* Ba3Lu4O9 (R3): r²SCAN0 calculated band gap 6.06 eV; vs experiment: band gap 5.64 eV (powder, diffuse reflectance)